When TlPF₆ (space group R-3m) is calculated with GGA-PBEsol (remark: doubtful: two programs disagree under PBEsol), the average volume per atom is 15.0 Å³/atom. In experiments on TlPF6 (Pa-3), the volume is 15.64 Å³/atom (diffraction).
We ran PET-OMat-S (machine-learned potential) on Ca2V2O7 (space group P-1) (+3% uniaxial strain along [010]) and found that its average volume per atom is 14.1 Å³/atom.
We ran PET-OMAD-S (machine-learned potential) on CdPb₃Se₂STe (space group Cm) and found that its average volume per atom is 30.3 Å³/atom.
We ran Stillinger-Weber (force field) on Cd₂HgS₂Te (space group P3m1) and found that its average volume per atom is 27.6 Å³/atom.
We ran r²SCAN on Ir₆Zn₃Zr₂Al (space group Immm) and found that its average volume per atom is 14.9 Å³/atom.
When KYS₂ (space group P6₃/mmc) is calculated with r²SCAN, the average volume per atom is 25.9 Å³/atom. When KYS2 (R-3m) is measured, the volume is 25.54 Å³/atom (293 K, diffraction).
When CaInAsO (space group P6₃mc) is calculated with GGA-PBEsol, the average volume per atom is 20.9 Å³/atom.
When SrAl₄O₇ (space group C2/c) is calculated with r²SCAN, the average volume per atom is 13.1 Å³/atom. Experiment gives it a volume of 13.03 Å³/atom (diffraction).
When wurtzite CdO (space group P6₃mc) is calculated with vdW-DF, the average volume per atom is 17.7 Å³/atom. Experiment gives CdO (Fm-3m) a volume of 12.94 Å³/atom (diffraction).
We ran HSE12+SOC on B2 AuMg (ε_biax = +0.75% in the (001) plane) (remark: doubtful: the k-mesh, or the interpolation on it, may be too coarse) and found that its average volume per atom is 17.6 Å³/atom. When unstrained AuMg (Pm-3m) is measured, the volume is 17.31 Å³/atom (diffraction).
We ran PET-OMat-S (machine-learned potential) on ThTlInF₆ (space group P-6) (ε_biax = -1.5% in the (0001) plane) and found that its average volume per atom is 17.6 Å³/atom.
When ZrMoS4 (space group Pm) is calculated with r²SCAN+D3(BJ), the average volume per atom is 19.8 Å³/atom.
When MgYSn₂ (space group P4/mmm) is calculated with SCAN, the average volume per atom is 24.4 Å³/atom.
When GaAs (space group P42/mnm) (+2.4% biaxial strain in the (001) plane) is calculated with PET-OMat-S (machine-learned potential), the average volume per atom is 26.1 Å³/atom. Experiment gives unstrained GaAs (F-43m) a volume of 22.59 Å³/atom (diffraction).
We ran r²SCAN on Sr₂Li₂MgO₂Se₂ (space group I4/mmm) and found that its average volume per atom is 17.4 Å³/atom.
When Ir2P2TeS (space group P21) is calculated with GGA-PBEsol, the average volume per atom is 16.7 Å³/atom.
We ran DFT-LDA on LiAgS (space group F-43m) and found that its average volume per atom is 16.6 Å³/atom.
We ran GFN1-xTB (tight binding) on TiSi₃C₄ (space group P3m1) (+2.4% [1-100] uniaxial strain) and found that its average volume per atom is 11.4 Å³/atom.
We ran GGA-PBEsol on Sr₂GeO₄ (space group I4/mmm) (ε_biax = -1% in the (001) plane) and found that its average volume per atom is 12.8 Å³/atom.
We ran r²SCAN on cubic Laves phase SrPd₂ (space group Fd-3m) and found that its average volume per atom is 20.2 Å³/atom. In experiments on it, the volume is 19.77 Å³/atom (diffraction).
We ran GGA-PBEsol on ScTa₅ (space group P-62m) and found that its average volume per atom is 18.6 Å³/atom.
We ran WC on Cs₂SeF₂Cl₄ (space group I4/mmm) (+2.25% [110] uniaxial strain) and found that its average volume per atom is 28.7 Å³/atom.
When rock salt ScSb (space group Fm-3m) is calculated with PET-OMAD-S (machine-learned potential), the average volume per atom is 24.4 Å³/atom. In experiments on it, the volume is 25.05 Å³/atom (diffraction).
We ran r²SCAN+D3(BJ)+SOC on InTaO4 (space group Pnc2) and found that its average volume per atom is 12.0 Å³/atom. Experimentally, InTaO4 (P2/c) has a volume of 11.98 Å³/atom (diffraction).